How well do first-principles methods describe Ba6EuF12Cl2 (P-6)?

Lattice constant c: calculated: PBE+U 4.189 Å | measured: 4.164 Å (diffraction)
Lattice constant a: calculated: PBE+U 10.64 Å | measured: 10.593 Å (diffraction)